Computed values

Task: estimate the GW (G0W0 from PBE) result for HfZrTi2O8 in Pmm2.
Answer: computed E_gap 3.74 eV

Q: What does HSE give for a 2D sheet of ordered W0.5Mo0.5SSe (uniaxial strain of +0.8% parallel to the shortest primitive vector)?
A: The computed E_gap is 1.97 eV.

Task: estimate the GGA-PBE result for Sr2TiRuS6 in I4/m, No. 87 (remark: doubtful: the gap is so narrow that the bands may be crossed or inverted).
Answer: computed E_gap 0.04 eV

Q: What does BLYP give for Zr2VRu3Si3 in Amm2, No. 38?
A: The computed E_gap is 0.00 eV.

Q: What does B3PW91 give for ordered In0.5Al0.5As0.5Sb0.5 in Pm, No. 6 (+0.75% axial strain in the [100] direction) (remark: doubtful: the run may have ended in a false, metastable or unconverged electronic or spin state)?
A: The computed E_gap is 0.25 eV.

Task: estimate the r²SCAN result for β-titanium (pressure: 20 GPa).
Answer: computed E_gap 0.00 eV
In experiments on Ti (β (bcc), Im-3m) at ambient pressure, the band gap is 0 eV (metallic, no gap).

Q: What does HSE06@PBE give for ordered Si0.5Ge0.5 in Cm, No. 8 (+0.8% axial strain in the [010] direction)?
A: The computed E_gap is 1.03 eV.
As measured, Si0.5Ge0.5 (alloy, amorphous) has an optical gap of 1.45 eV (film, hydrogenated a-Si,Ge:H, about 50 at.% Ge, glow discharge, Tauc plot).

Q: What does GGA-PBEsol give for WNiAl2 in Fm-3m, No. 225 (cell parameters taken from NbNiAl2)?
A: The computed E_gap is 0.00 eV.

Task: estimate the LDA result for MnBi in P63/mmc (at 3 GPa).
Answer: computed E_gap 0.00 eV
When MnBi (low-temperature phase, NiAs type, P63/mmc) at ambient pressure is measured, the band gap is 0 eV (metallic, no gap).

Q: What does r²SCAN give for Al7P3As2Sb2 in R3m (-3% biaxial strain in the (0001) plane) (remark: doubtful: the gap is so narrow that the bands may be crossed or inverted)?
A: The computed E_gap is 0.13 eV.

Task: estimate the LDA result for orthorhombic nickel monosilicide in Pnma, No. 62 ((010) biaxial strain, ε = -2%).
Answer: computed E_gap 0.00 eV
As measured, unstrained NiSi (Pnma) has a band gap of 0 eV (a metal, no gap).

Q: What does HSE06@PBE give for CsNaBeF4 in P63, No. 173?
A: The computed E_gap is 8.53 eV.

Task: estimate the PBE+D4 result for hexagonal magnesium diboride (+4.5% uniaxial deformation along [1-100], cell otherwise fixed).
Answer: computed E_gap 0.00 eV
In the lab, unstrained MgB2 (P6/mmm) shows a band gap of 0 eV (a metal, no gap).

Task: estimate the LDA result for 3R-tungsten disulphide ((0001) biaxial strain, ε = -1.5%).
Answer: computed E_gap 0.86 eV
In the lab, unstrained WS2 (3R, R3m) shows an optical gap of 2.07 eV.

Task: estimate the r²SCAN result for ordered Mg0.5Cd0.5SnO3 in R3, No. 146 (+1.5% axial strain in the [0001] direction).
Answer: computed E_gap 2.42 eV

Task: estimate the rev-vdW-DF2 result for Cs2InAuBr6 in Fm-3m.
Answer: computed E_gap 0.00 eV

Task: estimate the SCAN result for RuRh in Pm-3m, No. 221.
Answer: computed E_gap 0.00 eV

Task: estimate the GGA-PBE result for Sr2MnFeO6 in P4/mmm, No. 123 (under +1.5% shear between [110] and [001]).
Answer: computed E_gap 0.00 eV

Task: estimate the r²SCAN result for ordered Sn0.375Si0.625 in P-43m, No. 215.
Answer: computed E_gap 0.72 eV

Task: estimate the rev-vdW-DF2 result for Ge2SbS2I3 in Cmcm, No. 63.
Answer: computed E_gap 0.73 eV

Task: estimate the LDA (VWN) result for VSeTe in P-3m1.
Answer: computed E_gap 0.00 eV

Q: What does GGA-PBE give for low quartz (silicon dioxide) ((11-20) biaxial strain, ε = -0.75%)?
A: The computed E_gap is 5.95 eV.
In experiments on unstrained SiO2 (quartz, P3121), the band gap is 9.0 eV (approximate).

Q: What does rev-vdW-DF2 give for MnVN2Br2 in P-6m2?
A: The computed E_gap is 0.00 eV.

Q: What does rSCAN give for PbSnSSe in R3m, No. 160 ((0001) biaxial strain, ε = -1%)?
A: The computed E_gap is 0.00 eV.